Calculated properties

crystal; space group; system; theory; result; lab value
Mo2CoNiSi2; R3m, No. 160; -; r2SCAN; "lattice parameter along the a axis 3.871 Å; lattice constant c 19.54 Å; volumetric mass density 7.183 g/cm^3; ⟨d_NN⟩ 2.370 Å; closest atom–atom distance 2.329 Å"; -
Ba3W2O9; R-3c, No. 167; Al incorporated on the W sublattice (AlW), 1-in-4 replacement; HSE06; "lattice parameter along the a axis 10.22 Å; lattice constant c 13.83 Å; average distance from the dopant site to its 3 nearest neighbors 1.844 Å; per-atom volume change ΔV/V_0 -0.642 %"; -
Ti3AlN2 MAX phase; -; Mo incorporated on the Ti sublattice (MoTi) (6-fold site), 1-in-24 replacement; r2SCAN; "lattice parameter along the a axis 2.985 Å; lattice constant c 18.48 Å; average distance from the dopant site to its 6 nearest neighbors 2.168 Å; per-atom volume change ΔV/V_0 0.293 %"; -
fergusonite YNbO4; -; Ga incorporated on the Nb sublattice (GaNb), 1-in-4 replacement; HSE06; "lattice parameter along the a axis 7.073 Å; lattice constant b 10.99 Å; lattice constant c 5.094 Å; average distance from the dopant site to its 4 nearest neighbors 1.882 Å; per-atom volume change ΔV/V_0 0.250 %"; -
IrInO4; P21/c; N substituting for O (next to 2 In and 1 Ir), 1 in 16; r2SCAN; "lattice parameter along the a axis 5.695 Å; lattice constant b 4.727 Å; lattice constant c 5.525 Å; average distance from the dopant site to its 3 nearest neighbors 2.064 Å; per-atom volume change ΔV/V_0 0.260 %"; -
NaPdO6I; P312, No. 149; -; r2SCAN; "lattice parameter along the a axis 5.129 Å; lattice constant c 5.092 Å; volumetric mass density 5.043 g/cm^3; ⟨d_NN⟩ 1.962 Å; closest atom–atom distance 1.894 Å"; -
Cd4Zn4S7Te; Pm; Al substituting for Zn (site 1 of 4), 1 in 8; r2SCAN; "lattice parameter along the a axis 9.686 Å; lattice constant b 4.026 Å; lattice constant c 9.725 Å; average distance from the dopant site to its 4 nearest neighbors 2.300 Å; per-atom volume change ΔV/V_0 1.258 %"; -
Mn7Co; Fm-3m, No. 225; Cu incorporated on the Co sublattice (CuCo), 1-in-4 replacement; PBEsol; "lattice parameter along the a axis 6.907 Å; average distance from the dopant site to its 12 nearest neighbors 2.479 Å; per-atom volume change ΔV/V_0 0.373 %"; -
BeCd4Se5; I-4; As substituting for Se (next to 4 Cd), 1 in 15; r2SCAN; "lattice parameter along the a axis 9.386 Å; lattice constant c 5.899 Å; average distance from the dopant site to its 4 nearest neighbors 2.607 Å; per-atom volume change ΔV/V_0 0.040 %"; -
Ga3Al3P2As4; Pmm2, No. 25; Sn incorporated on the Ga sublattice (SnGa) (next to 3 As and 1 P), 1-in-6 replacement; r2SCAN; "lattice parameter along the a axis 3.980 Å; lattice constant b 12.05 Å; lattice constant c 5.632 Å; average distance from the dopant site to its 4 nearest neighbors 2.624 Å; per-atom volume change ΔV/V_0 2.440 %"; -
ordered Cd0.5Zn0.5Se0.25Te0.75; P-4m2, No. 115; Cl incorporated on the Te sublattice (ClTe) (next to 2 Cd and 2 Zn), 1-in-12 replacement; r2SCAN; "lattice parameter along the a axis 4.360 Å; lattice constant c 12.63 Å; average distance from the dopant site to its 4 nearest neighbors 2.722 Å; per-atom volume change ΔV/V_0 -0.424 %"; -
Ga2Al2NP3; P3m1, No. 156; C incorporated on the P sublattice (CP) (next to 1 Al and 3 Ga), 8.33% C doping; r2SCAN; "lattice parameter along the a axis 3.619 Å; lattice constant c 12.08 Å; average distance from the dopant site to its 4 nearest neighbors 1.987 Å; per-atom volume change ΔV/V_0 -3.634 %"; -
antifluorite Li6CoO4; -; Na incorporated on the Li sublattice (NaLi) (site 2 of 2), 1-in-24 replacement; HSE06; "lattice parameter along the a axis 6.536 Å; lattice constant c 4.653 Å; average distance from the dopant site to its 4 nearest neighbors 2.219 Å; per-atom volume change ΔV/V_0 2.038 %"; -
NbCo7; Fm-3m; -; PBEsol; lattice parameter along the a axis 7.083 Å; -
Fe2Si; P-3m1, No. 164; Nb incorporated on the Fe sublattice (NbFe) (next to 2 Fe and 6 Si), 1-in-24 replacement; PBEsol; "lattice parameter along the a axis 3.920 Å; lattice constant c 4.827 Å; average distance from the dopant site to its 8 nearest neighbors 2.553 Å; per-atom volume change ΔV/V_0 2.980 %"; -
In3GaAl2N6; C2, No. 5; -; HSE06; "lattice parameter along the a axis 10.40 Å; lattice constant b 4.685 Å; lattice constant c 6.662 Å; volumetric mass density 5.938 g/cm^3; ⟨d_NN⟩ 1.963 Å; β (conventional cell) 107.9 °"; -
BaCu2GeSe4; P3121, No. 152; -; r2SCAN; "lattice parameter along the a axis 6.531 Å; lattice constant c 16.27 Å"; a = 6.501 Å (single crystal, 296 K, single-crystal X-ray diffraction)
Ca2InBiN; P4/mmm, No. 123; -; r2SCAN; "lattice parameter along the a axis 4.940 Å; lattice constant c 4.670 Å"; -
Hf2RuSi2; C2/m, No. 12; Mn incorporated on the Ru sublattice (MnRu), 1-in-6 replacement; r2SCAN; "lattice parameter along the a axis 9.888 Å; lattice constant b 3.979 Å; lattice constant c 9.427 Å; average distance from the dopant site to its 4 nearest neighbors 2.311 Å; per-atom volume change ΔV/V_0 -0.692 %"; -
HfPtNi4; F-43m; Pd substituting for Ni, 1 in 16; PBEsol; "lattice parameter along the a axis 6.714 Å; average distance from the dopant site to its 6 nearest neighbors 2.436 Å; per-atom volume change ΔV/V_0 1.764 %"; -
rock-salt PbSe; Fm-3m, No. 225; -; r2SCAN; lattice parameter along the a axis 6.178 Å; a = 6.12 Å (cF8)
AgHS; Aem2, No. 39; -; r2SCAN+D3(BJ); "lattice parameter along the a axis 4.807 Å; lattice constant b 7.436 Å; lattice constant c 6.077 Å; volumetric mass density 4.310 g/cm^3; ⟨d_NN⟩ 1.695 Å; mean spacing of neighbouring layers 4.807 Å"; -
Zr12In3Ga; P4/mmm; -; r2SCAN; "lattice parameter along the a axis 4.437 Å; lattice constant c 17.72 Å"; -
LiSrP; P4/nmm, No. 129; Te incorporated on the P sublattice (TeP), 1-in-16 replacement; r2SCAN; "lattice parameter along the a axis 4.393 Å; lattice constant c 6.846 Å; average distance from the dopant site to its 4 nearest neighbors 2.834 Å; per-atom volume change ΔV/V_0 1.210 %"; -